Computed values

Hg2Ti4ON in P-3m1
functional: r²SCAN
cell volume per atom: 14.2 A^3/atom

(121) AlScCaSiO6 surface in P21/c
functional: r²SCAN
specific surface energy: 1.28 J/m2

CoZn2TeO6 in C2/c
functional: r2SCAN+U
K0: 154 GPa

Zn2CdS3 in Cc
functional: r²SCAN
cell volume per atom: 21.3 A^3/atom

Zn2GeSiP4 in I-4
functional: r2SCAN, harmonic
r2SCAN frequency of the lowest optical mode at Γ (negative values denote imaginary frequencies): 106 cm^-1
highest Γ-point phonon frequency without LO-TO splitting (r2SCAN): 472 cm^-1
lowest cell-doubling phonon frequency (r2SCAN, negative if imaginary): 83 cm^-1
largest imaginary phonon frequency (r2SCAN, given as negative, 0 if none): 0 cm^-1
highest r2SCAN phonon frequency: 487 cm^-1
mean vibrational frequency from the r²SCAN functional: 267 cm^-1

K5AsS4Br2 in Amm2
functional: a fit to the RPA's screening (on r2SCAN's bands)
range-separation parameter μ: 1.18 Å⁻¹

CuN3 in I41/amd
functional: r2SCAN+rVV10
magnetic moment per atom: 0.00 μ_B/atom

zircon-type thorium germanate
functional: r²SCAN
lattice thermal conductivity along the a axis at 300 K from the Boltzmann transport equation with r2SCAN: 10.69 W m-1 K-1
phonon thermal conductivity along b at 300 K from r²SCAN Boltzmann transport calculations: 10.69 W m-1 K-1
c-axis κ_lat at 300 K from first-principles Boltzmann transport (r²SCAN): 12.26 W m-1 K-1
phonon mean-free-path at a normalised accumulated thermal conductivity of 0.5 at 300 K (Peierls–Boltzmann equation, r²SCAN): 56.3 nm
isotopically pure average lattice thermal conductivity at 300 K (r2SCAN, BTE): 11.25 W m-1 K-1
r2SCAN BTE 4ph share of heat-carrying phonon scattering at T = 300 K: 4.0 %

monoclinic manganese metavanadate
functional: r2SCAN+U
calculated band gap Eg: 1.29 eV
experiment: band gap = 1.31 eV (powder, diffuse reflectance)

CaGe4O9 in C2
functional: DD-r2SCANH with spin-orbit coupling
offset of the lowest direct gap above the band gap computed with DD-r²SCANH: 0.00 eV

wurtzite aluminum nitride
functional: G₀W₀@r2SCAN, with spin-orbit coupling where it matters, averaged at 300 K, over all directions
⟨mh*⟩ (G₀W₀): 0.961 m0

AlMgLiH6 in P321
functional: an optimally tuned hybrid
calculated band gap Eg: 6.00 eV

zabuyelite (lithium carbonate)
functional: Boltzmann equation in r2SCAN
fraction of the phonon thermal conductivity carried by interband tunneling at 300 K (r2SCAN BTE): 6.36 %
ratio of largest to smallest principal lattice thermal conductivity at 300 K from the phonon Boltzmann equation at the r²SCAN level: 2.17
minimum over directions of the lattice thermal conductivity κl at 300 K from r2SCAN Boltzmann transport: 4.30 W m-1 K-1
mean phonon Γ/ω at 300 K (r2SCAN BTE): 3.51 %
average lattice thermal conductivity at 300 K (r2SCAN): 6.85 W m-1 K-1
experiment: thermal conductivity = 1.463 W/(m K) (solid)

InSiTe3 in P-31m
functional: r2SCAN+rVV10
shear modulus G: 16 GPa
elastic modulus (E): 40 GPa

Zn3V2O8 in Cmce
functional: r²SCAN
lattice thermal conductivity along the a axis at 300 K from the Boltzmann transport equation with r2SCAN: 3.05 W m-1 K-1
phonon thermal conductivity along b at 300 K from r²SCAN Boltzmann transport calculations: 3.03 W m-1 K-1
c-axis κ_lat at 300 K from first-principles Boltzmann transport (r²SCAN): 3.81 W m-1 K-1
phonon mean-free-path at a normalised accumulated thermal conductivity of 0.5 at 300 K (Peierls–Boltzmann equation, r²SCAN): 32.5 nm
isotopically pure average lattice thermal conductivity at 300 K (r2SCAN, BTE): 3.31 W m-1 K-1
r2SCAN BTE 4ph share of heat-carrying phonon scattering at T = 300 K: 9.0 %

GaAl3N4 in Pm
functional: r²SCAN
lattice thermal conductivity along the a axis at 300 K from the Boltzmann transport equation with r2SCAN: 123.14 W m-1 K-1
phonon thermal conductivity along b at 300 K from r²SCAN Boltzmann transport calculations: 174.80 W m-1 K-1
c-axis κ_lat at 300 K from first-principles Boltzmann transport (r²SCAN): 130.66 W m-1 K-1
phonon mean-free-path at a normalised accumulated thermal conductivity of 0.5 at 300 K (Peierls–Boltzmann equation, r²SCAN): 517.1 nm
isotopically pure average lattice thermal conductivity at 300 K (r2SCAN, BTE): 148.45 W m-1 K-1
r2SCAN BTE 4ph share of heat-carrying phonon scattering at T = 300 K: 1.9 %

Ga3ZrY in Immm
functional: r²SCAN
density: 6.45 g/cm³
formation energy ΔEcp relative to the most competing phases: 81 meV atom⁻¹
energy of cohesion: 4.34 eV atom⁻¹
total density of states (TDOS) at EF: 0.40 per eV per atom

(111) ZnV3 surface in Pm-3n
functional: r²SCAN
specific surface energy: 2.36 J/m2

Sc2TeS2 in Immm
functional: Boltzmann equation in r2SCAN+rVV10
fraction of the phonon thermal conductivity carried by interband tunneling at 300 K (r2SCAN BTE): 2.34 %
ratio of largest to smallest principal lattice thermal conductivity at 300 K from the phonon Boltzmann equation at the r²SCAN level: 1.72
minimum over directions of the lattice thermal conductivity κl at 300 K from r2SCAN Boltzmann transport: 4.66 W m-1 K-1
mean phonon Γ/ω at 300 K (r2SCAN BTE): 3.26 %
κl,avg (300 K, phonon BTE, r2SCAN): 6.68 W m-1 K-1

Zr3Co8Cu in R3m, wavelength: 633, thickness: 10
functional: r2SCAN, from the optical spectrum
conduction-electron plasma energy: 2.56 eV

GaSiO3 in I41/a
functional: r²SCAN
cell volume per atom: 15.2 A^3/atom

(110) Heusler VCo2Si surface
functional: r²SCAN
specific surface energy: 2.46 J/m2

Zn2AgNd in Pnma
functional: r²SCAN
E_f: -0.34 eV atom⁻¹

NbCoAs in Pnma, (210) surface
functional: r²SCAN
specific surface energy: 1.60 J/m2

Ti4La4BaO15 in P3c1
functional: a calculation of effective masses (r2SCAN on HSE06's structure, without spin-orbit coupling)
minimum directional electron effective mass: 2.46 m0
electron effective mass for density of states calculations: 10.33 m0
splitting between the lowest and next conduction bands at the conduction band minimum: 0.00 eV
closest approach in energy of the next band to the lowest conduction band in the vicinity of the CBM: 0.00 eV
splitting between the spin-up and spin-down conduction band minima: 0.00 eV
average hole effective mass: 5.88 m0

trigonal selenium in P3121
functional: r²SCAN
magnetic moment per atom: 0.00 μ_B/atom

MgZr5Ru6 in P-3m1, (10-11) surface
functional: r²SCAN
work function Φ: 3.47 eV

Ag2InAlO4 in P-3m1
functional: PBEsol, with HSE06's band energies
electron weighted mobility μw (mobility × DOS mass^(3/2)): 70 cm²/(V s)
electron mobility μn parallel to c (tetragonal, trigonal or hexagonal symmetry): 370 cm²/(V s)

BiLa3O6 in I213
functional: r²SCAN
density: 6.59 g/cm³
formation energy ΔEcp relative to the most competing phases: 48 meV atom⁻¹
energy of cohesion: 6.17 eV atom⁻¹

(211) InNi6Y12 surface in Im-3
functional: r²SCAN
specific surface energy: 1.21 J/m2

Pd6AgTbO8 in Pm-3
functional: r²SCAN
E_f: -1.08 eV atom⁻¹

HfGe2 in Cmcm
functional: r²SCAN
energy width of the hyperbolic regime: 0.00 eV
C*ab: 3
CIE 1976 lightness (L*): 79.7
a* (+ red, − green): 1
color coordinate b*: 3
minimum plasma frequency over polarization directions: 2.45 eV